Calculated properties

PBE+U predicts that Fe2VO5 [C2/c] has an average volume per atom of 13 Å³ per atom.
As measured, Sb2O3 (Fd-3m) has a volume of 17.34 Å³/atom (diffraction). PBE predicts that Sb2O3 [P42/nmc] has an average volume per atom of 18 Å³ per atom.
optB86b-vdW predicts that tin monophosphide (SnP) [P63/mmc, hexagonal] has an average volume per atom of 27 Å³ per atom.
r²SCAN gives RbAu4Sn2 [I422, tetragonal] an average volume per atom of 28 Å³ per atom.